First-principles data

crystal	space group	system	lab value	functional	remark	result
Na₃Ni₄Se₈	R3̄m, No. 166	-	-	r²SCAN+rVV10	-	calculated Eg 0.00 eV
MgFeF₆	P4₂nm, No. 102	element: Li	-	r²SCAN+U	-	average lithium insertion voltage 6.82 V; Li insertion capacity 133 mAh/g
Mg₂Al₂Se₅	Cc, No. 9	-	-	r²SCAN+rVV10	-	crystallographic density Dx 3.62 g cm⁻³; energy relative to competing phases 38 meV per atom; cohesive energy 3.92 eV/atom
K₂HgGeS₄	I4̄2m, No. 121	-	-	HSEsol	-	calculated Eg 3.28 eV
BaNiSiP₂	I4̄m2, No. 119	-	-	DFT (r2SCAN)	-	crystallographic density Dx 5.08 g cm⁻³; energy relative to competing phases 210 meV per atom; cohesive energy 4.25 eV/atom; DOS at the Fermi level 0.39 per eV per atom
Bi2Pd5O8	P-4m2	-	-	r²SCAN+rVV10	-	atomic volume 13.0 Å³/atom
YNi(210) surface	Pm3̄m, No. 221	NM calculation	-	DFT (r2SCAN)	-	workfunction 3.26 eV
AgCu3TiS4	P-43m	-	-	r²SCAN+rVV10	-	atomic volume 18.4 Å³/atom
CoF₃	C2/c, No. 15	transition: Néel	CoF3 (R-3c): Néel temperature 460 K (Mössbauer spectroscopy)	PBE+U linear response, Monte Carlo	-	antiferromagnetic ordering temperature T_N from linear-response exchange parameters 387 K
CoRuO₄	I4₁md, No. 109	-	-	r²SCAN+U	-	transport spin polarization for the optimal current direction 0.0 %; maximum altermagnetic spin splitting 0.00 eV; mean altermagnetic spin-splitting energy ⟨ΔE⟩ 0.000 eV; energy of the lowest non-altermagnetic order relative to the lowest altermagnetic order -496.3 meV per magnetic atom
MgCN₂	R3̄m, No. 166	-	-	r²SCAN, on the structure from r²SCAN+rVV10	-	high-frequency dielectric constant calculated with r2SCAN 3.22
Pd₅Ag₃Sn₂	I4/m, No. 87	-	-	DFT (r2SCAN)	-	modulus of rigidity 21 GPa; Young's modulus (Y) 61 GPa
Li₄Sc₂P₃Cl	P3̄m1, No. 164	-	-	hybrid DFT (HSE06)	-	calculated Eg 0.41 eV
Li₂FeO₃	C2/m, No. 12	double counting: following, kelvin: 600	-	PBEsol+DMFT at 600 K	-	relative spectral weight of the magnetic ions at the poorer edge of that gap 47 %
K2NiF4-type Sr₂VO₄	-	-	volume 13.22 Å³/atom (diffraction)	r²SCAN+U	-	atomic volume 13.3 Å³/atom
CaTaN₂	R3̄m, No. 166	-	formation enthalpy -643.7 kJ/mol, or -1.668 eV/atom (powder, high-temperature oxide melt drop solution calorimetry)	DFT (r2SCAN)	-	enthalpy of formation -1.43 eV/atom
RbBe₃O₂N	Amm2, No. 38	-	-	r²SCAN+rVV10	-	enthalpy of formation -1.95 eV/atom
Hf3Pt	Pm-3n	-	-	DFT-PBE	-	enthalpy of formation -0.52 eV/atom
AgCrP₂S₆	P2/c, No. 13	-	volume 20.25 Å³/atom (293 K, diffraction)	r²SCAN+rVV10	-	atomic volume 20.3 Å³/atom
Ca₃Mn₂P₂F₄	I4/mmm, No. 139	-	-	DFT (r2SCAN)	-	atomic volume 15.5 Å³/atom
BaFeS₂	C2/c, No. 15	-	-	r²SCAN+rVV10	-	atomic volume 24.2 Å³/atom
wurtzite MnO	-	-	MnO (Fm-3m): density 5.39 g/cm³ (single crystal, 298 K), cohesive energy 219 kcal/mol (six-coordinate structure)	DFT (r2SCAN)	-	crystallographic density Dx 4.58 g cm⁻³; cohesive energy 4.94 eV/atom
Li₄SiS₄	P4₂/nmc, No. 137	-	-	DFT (r2SCAN)	-	calculated Eg 4.28 eV
Lu₂Ru₂Rh₁₅	R3̄m, No. 166	-	-	DFT (r2SCAN)	-	enthalpy of formation -0.10 eV/atom
Rb₂B₁₁C	P4mm, No. 99	-	-	DFT (r2SCAN)	-	energy relative to competing phases 14 meV per atom; cohesive energy 5.56 eV/atom
Y₂CoCrO₆	P2₁/c, No. 14	-	-	DFT (r2SCAN)	-	crystallographic density Dx 6.03 g cm⁻³; energy relative to competing phases -1 meV per atom; cohesive energy 6.26 eV/atom
TlNbO₄	C2/c, No. 15	-	-	DFT (r2SCAN)	-	enthalpy of formation -1.99 eV/atom
Rb₃Mn₅O₁₂	P1̄, No. 2	-	-	DFT (r2SCAN)	the magnetic order is undecided	total magnetic moment per atom 0.40 μB/atom
KCu₂VSe₄	Ama2, No. 40	-	-	DFT (r2SCAN)	-	enthalpy of formation -0.82 eV/atom
LiSrMg₃Bi₃	R3m, No. 160	-	-	HSEsol	-	calculated Eg 1.09 eV
KTaO2	P63/mmc	-	-	hybrid DFT (HSE06)	-	calculated Eg 1.93 eV
Rb2K2RhO4	C2/m	-	-	DFT (r2SCAN)	-	largest atomic magnetic moment 1.34 μ_B; magnetization 0.00 T; E(lowest non-FM order) − E(FM) -1 meV per magnetic atom